## Ir1 Ni3 [R-3m, #166]
SevenNet-0 (machine-learned potential) results
remark: without LO-TO splitting
top optical phonon: 286 cm-1

## Sn3ZrS4Se4 [P-3m1]
PET-OMAD-S+D3(BJ) (machine-learned potential) results
remark: without LO-TO splitting
top optical phonon: 331 cm-1

## TiAlCo4 [F-43m]
MACE-MPA-0 (machine-learned potential) results
remark: without LO-TO splitting
top optical phonon: 378 cm-1

## Al1 As2 In2 Sb1 [I-4m2, #119]
DFT-PBE results
remark: without LO-TO splitting
top optical phonon: 315 cm-1

## Ge1 Nb1 Si3 Ti3 [Pm, #6]
PET-OMAD-S (machine-learned potential) results
remark: without LO-TO splitting
top optical phonon: 392 cm-1

## ordered Sn0.5Ge0.5S2 [Cmmm, #65]
MACE-MPA-0 (machine-learned potential) results
remark: without LO-TO splitting
top optical phonon: 318 cm-1

## β-silicon nitride, ε_biax = +1.5% in the (0001) plane
DFT-PBE results
remark: without LO-TO splitting
top optical phonon: 999 cm-1
expt.: unstrained Si3N4 (P63/m): highest zone-centre phonon 1047 cm⁻¹ (Raman)

## ordered Hf0.6Zr0.4Se2 [P-3m1, #164], ε_biax = +0.5% in the (0001) plane
PBE+D3(BJ) results
remark: without LO-TO splitting
top optical phonon: 260 cm-1

## W2TeO9 [Cmmm]
PET-OMat-S (machine-learned potential) results
remark: without LO-TO splitting
top optical phonon: 944 cm-1

## SnGeSi14 [P-4m2]
PET-OMat-S (machine-learned potential) results
remark: without LO-TO splitting
top optical phonon: 485 cm-1

## Mg1 Na2 Se2 [Ibam, #72]
PET-OMat-S+D3(BJ) (machine-learned potential) results
remark: without LO-TO splitting
top optical phonon: 367 cm-1

## FeSi-type RuSi [P213]
DFT-PBEsol results
remark: without LO-TO splitting
top optical phonon: 447 cm-1

## zinc blende beryllium sulfide
DFT-PBEsol results
remark: without LO-TO splitting
top optical phonon: 576 cm-1

## Sn2 Sr1 [P6/mmm, #191]
PET-MAD-S 1.6 (machine-learned potential) results
remark: without LO-TO splitting
top optical phonon: 150 cm-1

## Au3 Cd1 [Fm-3m, #225]
PET-OMat-S (machine-learned potential) results
remark: without LO-TO splitting
top optical phonon: 121 cm-1

## ordered Hf0.5Ti0.5N [P4/mmm, #123]
PET-OMAD-S (machine-learned potential) results
remark: without LO-TO splitting
top optical phonon: 571 cm-1

## PtSe2 (platinum diselenide), nanosheet
DFT-PBE results
remark: without LO-TO splitting
top optical phonon: 223 cm-1

## PbGe3 [P3m1]
rSCAN results
remark: without LO-TO splitting
top optical phonon: 253 cm-1

## GeSi3O8 [Immm], at 2 GPa
rigid-ion Morse (force field) results
remark: without LO-TO splitting
top optical phonon: 1044 cm-1

## ordered W0.5Mo0.5S2, nanosheet, +4% in-plane biaxial strain
Stillinger-Weber (force field) results
remark: without LO-TO splitting
top optical phonon: 496 cm-1

## B2 ScRu [Pm-3m, #221], ε_biax = +3% in the (111) plane
DFT-r2SCAN results
remark: without LO-TO splitting
top optical phonon: 227 cm-1

## Fe1 Mn1 Pd3 Pt3 [P2/m, #10]
MACE-MPA-0 (machine-learned potential) results
remark: without LO-TO splitting
top optical phonon: 204 cm-1

## Bi1 Sb1 Te3 [R3m, #160]
PET-MAD-S 1.6+D3(BJ) (machine-learned potential) results
remark: without LO-TO splitting
top optical phonon: 169 cm-1
expt.: Bi1 Sb1 Te3 (alloy, R-3m): highest zone-centre phonon 155.5 cm⁻¹ (Raman)

## Ge (germanium) [Cmcm, #63]
PET-OMAD-S (machine-learned potential) results
remark: without LO-TO splitting
top optical phonon: 289 cm-1
expt.: Ge (diamond type, Fd-3m): highest zone-centre phonon 301 cm⁻¹ (Raman scattering)